In experiments on unstrained NbN (WC type, P-6m2), a = 2.95 Å (Nb-rich limit of homogeneity range). In experiments on unstrained NbN (cubic, Fm-3m), the density is 8.36 g/cm³ (theoretical density). At the DFT (PBE) level, WC-type NbN in P-6m2 (+0.75% biaxial strain in the (11-20) plane) shows a lattice constant a of 2.973 Å, a lattice constant c of 2.903 Å, a density of 8.037 g/cm³, a mean distance to the nearest neighbour of 2.241 Å, a shortest distance from N to its first shell of neighbours of 2.241 Å and a longest distance from N to its first shell of neighbours of 2.250 Å.
According to r2SCAN meta-GGA, MoSiC2 in #156 (pressure: 16 GPa) has a volume of 10.8 Å³/atom.
At the DFT (PBE) level, In3Ni2 in #164 ((0001) in-plane biaxial strain of -1%) (remark: without LO-TO splitting) shows a highest zone-center phonon frequency of 197 cm-1.
At the DFT (PBEsol) level, Al2GaB3N6 in #156 shows a lowest optical phonon at the zone centre (negative if imaginary) of 104.0 cm⁻¹, a mean electronic relative permittivity of 5.086, a long-wavelength refractive index (mean over directions) of 2.255 and a birefringence (extraordinary less ordinary index) of 0.025.
At the PBE0 level, InBNP in #156 (pressure: 8 GPa) shows a calculated smallest direct gap of 1.530 eV.
According to DFT (PBEsol), lanthanum lutetium oxide (LaLuO3) in #156 ((0001) in-plane biaxial strain of -1%) has a strain normal to the (0001) plane of 1.176 %.
In the lab, FeGeO3 (C2/c) shows a = 9.787, b = 9.132, c = 5.195 Å (powder, X-ray diffraction, on the paper's own axes). At the PBE+U level, iron metagermanate clinopyroxene shows a lattice constant a of 9.924 Å, a lattice constant b of 9.305 Å, a lattice constant c of 5.281 Å and a β of the conventional cell of 101.9 °.
As measured, TlInSe2 (I4/mcm) has a smallest direct gap of 1.36 eV (TlSe type, single crystal, forbidden direct transition, extrapolated to zero pressure, optical absorption). According to MS2, tetragonal thallium indium diselenide has a calculated smallest direct gap of 0.763 eV.
According to SevenNet-0+D3(BJ) (machine-learned potential), AlSc5N6 in #12 has a bulk modulus of 223 GPa.
In experiments on TlCl (Fm-3m), the density is 6.37 g/cm³ (NaCl structure). In experiments on TlCl (Fm-3m), a = 6.3 Å (film). According to DFT (PBEsol), rock-salt thallium chloride in #225 has a density of 6.325 g/cm³, a mean distance to the nearest neighbour of 3.158 Å, a lattice constant a of 6.315 Å and a mean distance from the Tl site to its 6 nearest neighbours of 3.158 Å.
At the PET-OMAD-S (machine-learned potential) level, osmium trioxide (OsO3) in #221 shows a longitudinal speed of sound in a polycrystal of 7.265 km/s, a transverse speed of sound in a polycrystal of 4.140 km/s and an elastic Debye temperature of 583.4 K.
At the DFT-LDA level, CdPbSe2 in #187 shows a volume of 31.4 Å³/atom.
According to DFT (PBE), IrMoO5 in Amm2 has a volume of 13.2 Å³/atom.
According to DFT (PBE), PbSnGe2 in #115 (uniaxial [001] strain of -2%) (remark: doubtful: the k-mesh, or the interpolation on it, may be too coarse) has a density of states at the Fermi level of 0.106 states/eV per atom.
At the DFT (PBE) level, ordered BaZr0.5Ti0.5O3 in #123 ((001) in-plane biaxial strain of +1.2%) shows a hole mass (harmonic mean over directions) of 1.223 m_e.
At the rev-vdW-DF2 level, ordered WS1.5Se0.5 in #156 (remark: doubtful) shows a density of states within about 0.2 eV of the Fermi level of 0.340 states/eV per atom.